formula	space group	theory	volume [Å³ per atom]	experimental value
Ba₂SiTe₂Se₂	P2₁/m	r²SCAN+rVV10	33.2	-
La2Pb5	Cmmm	r²SCAN+rVV10	30.0	-
olivine Cd₂GeO₄	-	HSE06	13.8	volume 13.54 Å³/atom (diffraction)
ZnSnNb₂O₈	P2	r2SCAN	11.5	-